Calculated properties

compound	space group	system	theory	remark	result	measured
half-Heusler ScPdSb	-	neutral Pd on the Sc site (Pd_{Sc}), 24-atom simulation cell	LAK	-	calculated widest band gap in the vicinity of the Fermi level 0.500 eV; calculated highest occupied to lowest unoccupied eigenvalue gap 0.000 eV	undoped ScPdSb (F-43m): band gap 0.23 eV
SnSi₅C₆	Cm	neutral C monovacancy (V_{C}) (site 1 of 6), 36-atom simulation cell	hybrid DFT (HSE06)	-	calculated widest band gap in the vicinity of the Fermi level 1.176 eV; calculated highest occupied to lowest unoccupied eigenvalue gap 0.190 eV	-
NbVO₅	Cc	Cl dopant on an O site (Cl_{O}) (site 5 of 5), 1-in-20 replacement	HSE06+D3(BJ)	doubtful	calculated widest band gap in the vicinity of the Fermi level 2.196 eV	-
wurtzite GaP	P63mc	In substituting for Ga, 1 in 18	DFT-PBEsol	-	calculated widest band gap in the vicinity of the Fermi level 1.252 eV; calculated highest occupied to lowest unoccupied eigenvalue gap 1.252 eV	GaP (P63mc): band gap 2.19 eV (nanostructure, film, 10 K, photoluminescence excitation)
Mg₂BiVO₆	Pnma	neutral vanadium monovacancy (v_{V}), 40-atom simulation cell	hybrid DFT (HSE06)	doubtful	calculated widest band gap in the vicinity of the Fermi level 2.412 eV	-
wurtzite gallium mononitride	-	Sn dopant on a Ga site (Sn_{Ga}), 1-in-18 replacement	WC	-	calculated widest band gap in the vicinity of the Fermi level 1.630 eV; calculated highest occupied to lowest unoccupied eigenvalue gap 0.000 eV	undoped GaN (wurtzite, P63mc): band gap 3.5 eV
ordered Sc₀.₆Ga₀.₄N	C2/m	O dopant on a N site (O_{N}) (next to 3 Ga and 3 Sc), 1-in-15 replacement	DFT-PBE	-	calculated widest band gap in the vicinity of the Fermi level 0.959 eV; calculated highest occupied to lowest unoccupied eigenvalue gap 0.000 eV	-
Bi₅SbSeTe₈	-	neutral Se on the Te site (Se_{Te}) (site 3 of 8) in a sheet, 30-atom simulation cell	r2SCAN+D4	-	calculated widest band gap in the vicinity of the Fermi level 1.050 eV; calculated highest occupied to lowest unoccupied eigenvalue gap 1.050 eV	-
alpha-trisilicon tetranitride	-	-	DFT (r2SCAN)	-	calculated widest band gap in the vicinity of the Fermi level 5.343 eV; calculated highest occupied to lowest unoccupied eigenvalue gap 5.343 eV	optical gap 5.6 eV (powder, diffuse reflectance edge)
KPd2O3	R-3m	-	DFT (LDA)	-	calculated widest band gap in the vicinity of the Fermi level 0.294 eV; calculated highest occupied to lowest unoccupied eigenvalue gap 0.294 eV	-
cassiterite (tin(IV) oxide)	-	Si dopant on a Sn site (Si_{Sn}), 1-in-8 replacement	DFT (r2SCAN)	-	calculated widest band gap in the vicinity of the Fermi level 1.752 eV; calculated highest occupied to lowest unoccupied eigenvalue gap 1.752 eV	undoped SnO2 (P42/mnm): optical gap 3.63 eV (powder, diffuse reflectance)
rhombohedral potassium metaniobate	R3m	Sr dopant on a K site (Sr_{K}), 25% Sr-doped	DFT-PBEsol	-	calculated widest band gap in the vicinity of the Fermi level 1.679 eV; calculated highest occupied to lowest unoccupied eigenvalue gap 0.000 eV	-